DFT results

Sn2Nb2O7 in C2/m by r2SCAN -> average volume per atom 14.3 Å³ per atom
C3H5N3O8 in Cmc2_1, at 2 GPa by r2SCAN+D4 -> computed band gap 4.02 eV
MgNi2O5 in Cmcm, spins ferromagnetic by PBEsol -> net magnetic moment μ 0.26 μB per atom
Ti3Mo2Cu in P4/mmm by rev-vdW-DF2 -> average volume per atom 15.3 Å³ per atom
ordered PbZnSe0.5Te1.5 in P-4m2 by HSEsol -> computed direct gap E_g,dir 1.346 eV, hole effective mass (harmonic mean over directions) 0.414 m_0
PbRhO3 in P6_3/mmc, on the lattice of BaRhO3 by WC -> average DOS within approximately ±0.2 eV of the Fermi level 0.555 states/eV per atom
RbNa2Bi in Fm-3m by PBEsol -> shear modulus (VRH average) 11.05 GPa, Young's modulus (Voigt–Reuss–Hill average) 27.34 GPa, c11 30.42 GPa, c12 10.76 GPa, c44 11.95 GPa, Poisson's ratio ν_H in the Hill approximation 0.237
Sc3MoCo4 in P4/mmm by PBEsol -> E_form -0.20 eV/atom
TaHf2S3Se3 in Cm by rev-vdW-DF2 -> average volume per atom 22.3 Å³ per atom
cadmium metaniobate (CdNb2O6) in C2/m, -2.4% biaxial strain in the (001) plane by HSE06 -> E_onset (α = 10 μm⁻¹) 5.557 eV, 589 nm reflectivity 12.84 %, refractive index n (λ = 589 nm) 2.117, imaginary refractive index (589 nm) 0.000, refractive index n (λ = 193 nm) 2.970, imaginary refractive index (193 nm) 1.161
K3BiAs6Se12 in P-3, +2% uniaxial strain along [1-100] by r2SCAN -> hole effective mass (harmonic mean over directions) 1.360 m_0, elastic strain energy 1.147 meV/atom, uniaxial stress (tension positive) 0.638 GPa
Sr3AsClBr2 in P4/mmm by LAK -> average electron effective mass 0.42 m_0
Rb2HCl in P4/mmm by PET-OMAD-S (machine-learned potential) (remark: without LO-TO splitting) -> maximum zone-center phonon frequency (no LO-TO splitting) 396 cm^-1
BaPdGa in P21/c by r2SCAN -> E_form -0.70 eV/atom
ordered In2S0.5Se1.5Te in R3m by TASK -> average DOS within approximately ±0.2 eV of the Fermi level 0.099 states/eV per atom
Mg4HgPbSe4Te2 in Cm by SCAN+rVV10 -> average electron effective mass 0.25 m_0
rhombohedral graphite (C) in R-3m by r2SCAN+rVV10 -> average volume per atom 8.7 Å³ per atom; vs lab value: volume = 8.74 Å³/atom (diffraction)
LaV2B2 in I4/mmm by RPA@r2SCAN -> E_form -0.17 eV/atom
Nb2MoO6 in P-31c by PBEsol -> average DOS within approximately ±0.4 eV of the Fermi level 0.596 states/eV per atom, total energy minus that of the P-31m configuration in which 67% of pairs are unlike -81.55 meV/atom
V2Nb2O7 in C2/m by r2SCAN -> E_form -2.64 eV/atom
AuNiGa2 in P3m1 by PBEsol (remark: doubtful) -> mean Fermi speed 6.274 10⁵ m/s
MnZn in P4/mmm, on the lattice of MnAl by MACE-MPA-0 (machine-learned potential) (remark: doubtful: it relaxed to a cell whose proportions differ from the given one's by over 8%) -> K_0 121 GPa
lanthanum aluminum oxide (LaAlO3) in P2_1/m by r2SCAN -> Debye temperature from elastic wave velocities 477.4 K
V2Ru4ZnSi in P4/nmm, +1.5% biaxial strain in the (100) plane by MACE-MPA-0 (machine-learned potential) -> elastic strain energy 7.357 meV/atom, mean biaxial stress (tension positive) 5.643 GPa
InSbTe2 in R3m by HSE06 -> computed band gap 0.00 eV
CaPb2S3 in P-3m1, on the lattice of CaSn2S3 by SevenNet-0 (machine-learned potential) -> shear modulus (VRH average) 28.09 GPa, Young's modulus (Voigt–Reuss–Hill average) 73.42 GPa, c11 97.27 GPa, c12 38.72 GPa, c13 52.21 GPa, c33 89.42 GPa
TaCoSi in F-43m by r2SCAN+rVV10 -> E_onset (α = 10 μm⁻¹) 2.082 eV, 589 nm reflectivity 49.38 %, refractive index n (λ = 589 nm) 5.681, imaginary refractive index (589 nm) 0.503, refractive index n (λ = 193 nm) 1.930, imaginary refractive index (193 nm) 2.683
YFeIn5 in P4/mmm by MACE-MPA-0 (machine-learned potential) -> E_form -0.19 eV/atom
ordered Hf0.5Ti0.5IrCoGa in P-4m2 by PET-OMat-S (machine-learned potential) (remark: without LO-TO splitting) -> maximum zone-center phonon frequency (no LO-TO splitting) 272 cm^-1
dibismuth tritelluride (Bi2Te3) in Fdd2, -1% biaxial strain in the (100) plane by HSE06 -> computed direct gap E_g,dir 0.695 eV; vs lab value: unstrained Bi2Te3 (R-3m): smallest direct gap = 0.18 eV
CoIr in P3m1 by optB88-vdW -> net magnetic moment μ 0.76 μB per atom
ordered In0.6Ga0.4P0.4As0.6 in Cm by MACE-MPA-0 (machine-learned potential) -> K_0 61 GPa